## LiCrS2 in I41/amd
r2SCAN+rVV10 results
energy of formation: -1.18 eV per atom

## tetragonal Ac₄SbTe₇ in P4̄m2, no. 115
r2SCAN+rVV10 results
net moment: 0.00 μB per atom

## Ba2PdH4 in I4/mmm
r2SCAN results
density: 5.53 g/cm³
cohesive energy: 3.03 eV/atom
states at Fermi level: 0.262 per eV per atom

## orthorhombic ZnYCsSe₃ in Cmcm, no. 63, element: Cs
PBEsol, harmonic results
lowest optical phonon at Γ (negative if imaginary) by PBEsol: 33 cm⁻¹
highest phonon at Γ without the LO shift by PBEsol: 236 cm⁻¹
lowest phonon among the waves that double the cell (negative if imaginary) by PBEsol: 15 cm⁻¹
most imaginary phonon (negative, or 0 if there is none) by PBEsol: 0 cm⁻¹
top of the phonon spectrum by PBEsol: 242 cm⁻¹
mean phonon frequency by PBEsol: 122 cm⁻¹

## monoclinic Sb₄O₅Br₂ in P2₁/c, no. 14
HSE06 results
computed band gap: 3.15 eV
experiment: band gap 3.4 eV (powder, UV-vis absorption edge)

## rhombohedral In₂Se₃ in R3m, no. 160
HSE06+D3 results
net moment: 0.00 μB per atom

## tetragonal ZnI₂ in I4̄2d, no. 122
r2SCAN+rVV10 results
change of the mean refractive index with pressure: 73.89 10⁻³ per GPa
largest stress-optic coefficient: 47.1 per TPa
largest acousto-optic figure of merit for longitudinal sound: 118.49 10⁻¹⁵ s³/kg
largest Brillouin figure n⁷p²/ρv: 1046.5 10⁻⁹ m² s/kg

## cubic GaLa₃Br₃ in Pm3̄m, no. 221
r2SCAN+rVV10 results
net moment: 0.00 μB per atom

## orthorhombic GaIrSc in Pnma, no. 62
PBE results
energy of formation: -0.85 eV per atom

## monoclinic FeSbS in P2₁/c, no. 14, temperature: 300
Boltzmann equation in PET-MAD, on a structure that the potential relaxed and DFT didn't results
mean lattice thermal conductivity at 300 K by the Boltzmann equation in a learned potential: 16.91 W/(m K)
lattice thermal conductivity in its best direction at 300 K by the Boltzmann equation in a learned potential: 18.50 W/(m K)
lattice thermal conductivity in its worst direction at 300 K by the Boltzmann equation in a learned potential: 15.26 W/(m K)
ratio of the best direction's lattice thermal conductivity to the worst's at 300 K by the Boltzmann equation in a learned potential: 1.21
mean lattice thermal conductivity with one isotope of each element at 300 K by the Boltzmann equation in a learned potential: 17.16 W/(m K)
mean width of the phonons, as a share of their frequency, at 300 K by the Boltzmann equation in a learned potential: 0.4 %

## Tl2(IO3)I in C2/m
r2SCAN+rVV10 results
net moment: 0.00 μB per atom

## cubic SnLi in I2₁3, no. 199
linear response in r2SCAN results
electron-phonon coupling λ in r2SCAN: 0.65

## orthorhombic SbOBr in Ama2, no. 40, start: r²SCAN
G₀W₀@r2SCAN results
least direct gap by G0W0 from r2SCAN: 3.44 eV
excess of the least direct gap over the band gap by G0W0 from r2SCAN: 0.01 eV

## trigonal CsGeVO₄ in P3m1, no. 156
r2SCAN+rVV10 results
energy above competing phases: 31 meV/atom

## YScCl3 in C2/m
HSE06 results
computed band gap: 1.24 eV

## monoclinic Zn₅MgO₆ in Cm, no. 8, temperature: 300, bands: hse06, carriers: electrons, doping: 19
strained cells' levels (r2SCAN, without spin-orbit coupling) results
electrons' deformation potential: 3.5 eV

## orthorhombic Sn₃Au₂Mg₃ in Imm2, no. 44
r2SCAN results
energy of formation: -0.30 eV per atom

## CsCl-type BaTe
r2SCAN+rVV10 results
mean electron mass: 0.35 electron masses

## triclinic Sn₃Cd₃La₂O₁₂ in P1̄, no. 2
r2SCAN results
net moment: 0.00 μB per atom

## hexagonal AlBaSi in P6₃/mmc, no. 194
PBEsol with the coupling to phonons results
Sommerfeld coefficient γ: 5.94 mJ/(mol K²)

## trigonal Ti₂CeO₆ in P3̄1m, no. 162
r2SCAN results
energy of formation: -3.42 eV per atom
experiment: Ti2CeO6 (C2/m): formation enthalpy -3.396 eV/atom (298 K, oxide melt drop solution calorimetry)

## CaPbBr4 in P21212
r2SCAN results
hole mass in the heaviest direction: 3.80 mₑ
holes' distance to the next band at their edge: 0.50 eV
electrons' least distance to the next band, among the states near their edge: 0.00 eV
holes' least distance to the next band, among the states near their edge: 0.30 eV
mean mass of the heavier carrier in r2SCAN: 2.14 mₑ
ratio of the heavier carrier's mean mass to the lighter one's in r2SCAN: 1.60

## tetragonal Pd₂Mg₂Sr in I4/mmm, no. 139
PBEsol results
resistivity at 300 K: 6.3 μΩ cm

## monoclinic GaCsSbBr₇ in P2₁/m, no. 11
r2SCAN+rVV10 results
density: 4.20 g/cm³
energy above competing phases: 8 meV/atom
cohesive energy: 2.80 eV/atom